Calculated properties

Bi$_3$SbTe$_6$ (Cm), two-dimensional crystal, 1L by hybrid DFT (HSE06) => calculated electronic band gap 1.36 eV
AlIn$_2$GaP$_4$ (P$\bar{4}$2m) by DFT (PBEsol) => calculated electronic band gap 1.19 eV [experimental value: Al0.25Ga0.25In0.5P (alloy, F-43m): band gap = 2.25 eV (disordered alloy, at direct-indirect crossover composition)]
ZrVC$_2$(11$\bar{2}$0) slab (R$\bar{3}$m), slab thickness = 6.2 Å by DFT (LDA) => calculated electronic band gap 0.00 eV
CdPbSSe(11$\bar{2}$0) slab (R3m), slab thickness = 4.1 Å by HSE06@PBE => calculated electronic band gap 2.59 eV
Nb3MoCN2 (I4mm), (100) surface, 6.5 Å film by DFT (r2SCAN) => calculated electronic band gap 0.00 eV
ordered Cs$_{0.5}$Rb$_{0.5}$Cl (P4/mmm) by DFT (r2SCAN) => calculated electronic band gap 5.41 eV
ZrGeSb(101) slab (P4/nmm), slab thickness = 13.8 Å by DFT (PBEsol) => calculated electronic band gap 0.00 eV
Ag5Cl3IBr (Imm2) by HSE06@PBE => calculated electronic band gap 1.91 eV
BaMg$_2$N$_2$, (110) slab, with a thickness of about 11 Å, orientation given in the ordered crystal's own axes by DFT (r2SCAN) => calculated electronic band gap 0.00 eV
ZrSSe (P3m1), two-dimensional crystal, 2L by HSE06@PBE => calculated electronic band gap 1.39 eV [experimental value: ZrSSe (P-3m1): band gap = 1.46 eV (single crystal, n-type, approximate)]
CuSbPCl (P3m1), two-dimensional crystal, 1L by HSEsol => calculated electronic band gap 1.38 eV
α-aluminium oxide (R$\bar{3}$c) by hybrid DFT (HSE06) => calculated electronic band gap 8.29 eV [experimental value: band gap = 8.8 eV (α, 300 K)]
rock-salt barium sulphide(110) slab, slab thickness = 15.7 Å by revPBE+D3 => calculated electronic band gap 1.95 eV [experimental value: bulk BaS (rock salt, Fm-3m): band gap = 3.8 eV]
Fe2PBr (P4mm), sheet, 4 layers by rev-vdW-DF2 => calculated electronic band gap 0.00 eV
AlBN$_2$ (P$\bar{6}$m2) by DFT (LDA) => calculated electronic band gap 2.95 eV
ordered Mg$_{0.5}$Zn$_{0.5}$O(11$\bar{2}$0) slab (P$\bar{6}$m2), slab thickness = 3.5 Å by HSE06@PBE => calculated electronic band gap 3.13 eV [experimental value: Mg0.5Zn0.5O (alloy): band gap = 4.5 eV (film, metastable solid solution)]
iron trigallide(001) slab (P4$_2$/mnm), slab thickness = 13.1 Å by DFT (PBE) (remark: doubtful) => calculated electronic band gap 0.00 eV
dinickel boride(101) slab (I4/mcm), slab thickness = 4.9 Å by DFT (PBE) => calculated electronic band gap 0.00 eV [experimental value: bulk Ni2B (I4/mcm): band gap = 0 eV (metallic, no gap)]
Li$_4$Ta$_3$NbO$_{12}$ (R3) by hybrid DFT (HSE06) => calculated electronic band gap 5.09 eV [experimental value: LiNb0.25Ta0.75O3 (alloy, R3c): band gap = 4.18 eV (diffuse reflectance)]
zinc dichloride (P4$_2$/nmc), two-dimensional crystal, 3L by HSE06@PBE => calculated electronic band gap 5.43 eV
BaSbCl (Cc) by GLLB-SC => calculated electronic band gap 0.72 eV
LaIn$_3$, (111) slab, thickness ≈ 8 Å by rev-vdW-DF2 => calculated electronic band gap 0.00 eV
Bi$_2$As$_2$Se$_3$Te$_3$, two-dimensional crystal by DFT (PBEsol) => calculated electronic band gap 0.89 eV
monoclinic dicopper tin trisulfide by hybrid DFT (HSE06) => calculated electronic band gap 0.58 eV